Computed values

Mg2Hg5S7 (R3m, no. 160), [0001], [1-100] shear strain component = +4.5%
functional: PET-OMAD-S (machine-learned potential)
remark: without LO-TO splitting
top optical phonon: 355 cm-1

BaZn2As2 (P4/mmm, no. 123)
functional: DFT (PBEsol)
remark: without LO-TO splitting
top optical phonon: 174 cm-1

cubic BAs, [001] axis strained by +3%, remaining dimensions unchanged
functional: PET-MAD-S 1.6 (machine-learned potential)
remark: without LO-TO splitting
top optical phonon: 655 cm-1
experimental value: unstrained BAs (zinc blende, F-43m): highest zone-centre phonon 697.7 cm⁻¹ (single crystal, Raman spectroscopy)

Ru2AlCu (R-3m), on the lattice of Ru2NiCu
functional: PET-OMat-S (machine-learned potential)
remark: without LO-TO splitting
top optical phonon: 389 cm-1

P (R-3m, no. 166), under an applied pressure of 4 GPa
functional: rVV10
remark: without LO-TO splitting
top optical phonon: 579 cm-1
experimental value: P (orthorhombic A17 black phosphorus, Cmce) at ambient pressure: highest zone-centre phonon 467 cm⁻¹ (Raman)

Cd2Sn3O8 (C2/m, no. 12), under an applied pressure of 4.5 GPa
functional: r2SCAN meta-GGA
remark: without LO-TO splitting
top optical phonon: 667 cm-1

CuPO2 (I-42d, no. 122)
functional: HSE06 hybrid DFT
remark: doubtful: it relaxed to a cell whose proportions differ from the given one's by over 8%; without LO-TO splitting
top optical phonon: 373 cm-1

ScHf4Ti (Amm2, no. 38), (100) biaxial strain, ε = +1.2%
functional: PET-OMat-S (machine-learned potential)
remark: without LO-TO splitting
top optical phonon: 203 cm-1

Rh2PtCu3 (Amm2, no. 38)
functional: DFT (PBEsol)
remark: without LO-TO splitting
top optical phonon: 242 cm-1

Al3GaSb2Bi2 (Fmm2, no. 42)
functional: PET-OMat-S (machine-learned potential)
remark: without LO-TO splitting
top optical phonon: 304 cm-1

Al4AsSb3 (Amm2), at 3 GPa
functional: DFT (PBEsol)
remark: without LO-TO splitting
top optical phonon: 364 cm-1

CaRu2Sb2 (I4/mmm, no. 139)
functional: HSEsol
remark: without LO-TO splitting
top optical phonon: 270 cm-1

TaNbCu3Al3 (P4mm, no. 99), (001) biaxial strain, ε = +3%
functional: r2SCAN meta-GGA
remark: without LO-TO splitting
top optical phonon: 314 cm-1

NbVPd2 (P4/mmm), on the lattice of TaNbPd2
functional: MACE-MPA-0 (machine-learned potential)
remark: without LO-TO splitting
top optical phonon: 175 cm-1

CoNiW2As4 (P-3m1, no. 164)
functional: HSE06 hybrid DFT
remark: without LO-TO splitting
top optical phonon: 292 cm-1

Al2SnSi3O11 (P1)
functional: r²SCAN+D3(BJ)
remark: without LO-TO splitting
top optical phonon: 1119 cm-1

CsCl-type PdLi
functional: HSE06 hybrid DFT
remark: without LO-TO splitting
top optical phonon: 362 cm-1

VW2NbSi4 (Pmm2, no. 25)
functional: DFT (PBEsol)
remark: doubtful: it relaxed to a cell whose proportions differ from the given one's by over 8%; without LO-TO splitting
top optical phonon: 437 cm-1

BaCdS2O8 (R-3, no. 148)
functional: r2SCAN meta-GGA
remark: without LO-TO splitting
top optical phonon: 1161 cm-1

ScHfV2P2 (I4mm, no. 107)
functional: DFT (PBEsol)
remark: without LO-TO splitting
top optical phonon: 382 cm-1

B5Bi2As2Sb (R3m, no. 160), (0001) biaxial strain, ε = +1%
functional: r2SCAN meta-GGA
remark: without LO-TO splitting
top optical phonon: 660 cm-1

Zr6ScGa2N3 (C2/m, no. 12)
functional: DFT (PBEsol)
remark: without LO-TO splitting
top optical phonon: 540 cm-1

Rh7Ga (Fm-3m, no. 225)
functional: PET-OMat-S (machine-learned potential)
remark: without LO-TO splitting
top optical phonon: 255 cm-1

Na2ThP2 (P-3m1, no. 164)
functional: LDA+SOC
remark: without LO-TO splitting
top optical phonon: 263 cm-1

Ta2CrIr (P4/mmm, no. 123), (001) biaxial strain, ε = -2.4%
functional: r2SCAN meta-GGA
remark: without LO-TO splitting
top optical phonon: 286 cm-1

In3AlAs2Sb2 (Cmm2, no. 35), uniaxially strained by -0.5% along [010]
functional: r2SCAN meta-GGA
remark: without LO-TO splitting
top optical phonon: 309 cm-1

LiRb2TeF (P4/mmm, no. 123)
functional: SevenNet-l3i5 (machine-learned potential)
remark: without LO-TO splitting
top optical phonon: 207 cm-1

L12 Fe3Ga, (001) biaxial strain, ε = -2%
functional: PET-OMat-S (machine-learned potential)
remark: without LO-TO splitting
top optical phonon: 290 cm-1

CsNa2Bi (Pmmn, no. 59), [010] axis strained by -1.5%, remaining dimensions unchanged
functional: HSE06 hybrid DFT
remark: without LO-TO splitting
top optical phonon: 184 cm-1

TiCu5 (Cmmm, no. 65), keeping the TiPt5 lattice
functional: SevenNet-l3i5 (machine-learned potential)
remark: without LO-TO splitting
top optical phonon: 142 cm-1

ilmenite-type ZnTiO3, (0001) biaxial strain, ε = +2.4%
functional: r2SCAN meta-GGA
remark: without LO-TO splitting
top optical phonon: 674 cm-1

Hg4SiGe3Te4 (P3m1), -0.75% biaxial strain in the (0001) plane
functional: PET-OMat-S (machine-learned potential)
remark: without LO-TO splitting
top optical phonon: 231 cm-1